TiV₂NbO₈ in Cmmm | PBEsol | ΔH_f: -2.70 eV per atom
Ta₃GeSn₂ in P3m1 | PET-OMat-S (machine-learned potential) | minimum optical phonon frequency ω_min at the Γ point (imaginary modes negative): 26.99 cm-1
TaNbAsP in Imm2, -1.2% biaxial strain parallel to (010) | PBE | average volume per atom: 16.6 Å³ per atom
TaMoC₂ in Pmm2 | SevenNet-l3i5 (machine-learned potential) | B_0: 233 GPa
La₂GeI₂ in R3̄m | MACE-MPA-0+D3(BJ) (machine-learned potential) | Hill shear modulus: 12.86 GPa | Young's modulus (Voigt–Reuss–Hill average): 33.18 GPa | elastic tensor component C11: 53.52 GPa | elastic tensor component C12: 18.00 GPa | elastic tensor component C13: 12.36 GPa | elastic tensor component C33: 45.81 GPa
FeNi in R-3m | r2SCAN | DOS near E_F (about ±0.2 eV): 0.844 states/eV per atom | average v_F: 3.800 10⁵ m/s | electron spin polarization in an energy window around E_F: -68.47 % | highest spin magnetic moment among all atomic sites: 2.777 Bohr magnetons; vs observed: FeNi (alloy, Fm-3m): ordered moment = 2.6 μB (for Fe, neutron diffuse scattering)
Eu₂SiS₄ in P2₁/m | PBE+U | length of lattice vector a: 6.612 Å | cell parameter along the b axis: 6.654 Å | unit cell dimension c: 8.221 Å | lattice parameter β (conventional cell): 108.1 °; vs observed: a = 6.517, b = 6.595, c = 8.219 Å (diffraction, on the paper's own axes)
CaF2-type CoSi₂, at p = 15 GPa | LDA | minimum optical phonon frequency ω_min at the Γ point (imaginary modes negative): 387.4 cm-1
SrMg4Al in P-6m2 | LDA (remark: doubtful) | DOS near E_F (about ±0.4 eV): 0.428 states/eV per atom
InAl₃N₄ in P3m1, at p = 10 GPa | PBE0@PBE | computed band gap: 3.41 eV
HfZrTi₂O₈ in P2 | r2SCAN | average volume per atom: 12.8 Å³ per atom
Pb₂ZrTiO₆ in Pmm2 | r2SCANh | computed band gap: 3.44 eV